Calculated properties

With r2SCANh, we obtain for orthorhombic CaTiO₃ a calculated VBM–CBM gap of 3.68 eV. As measured, CaTiO3 (Pnma) has a band gap of 3.6 eV (orthorhombic).
Calculations on Hf2Ti3GeO12 (space group P-1) with r²SCAN yield a calculated VBM–CBM gap of 3.38 eV.
Calculations on B1 O4 Sb1 (space group I4₁/amd) with HSE yield a calculated VBM–CBM gap of 3.52 eV.
Calculations on La1 O3 Sc1 (space group P4₂mc) with HSE yield a calculated VBM–CBM gap of 5.64 eV. As measured, La1 O3 Sc1 (Pnma) has a band gap of 6.0 eV (onset of optical conductivity).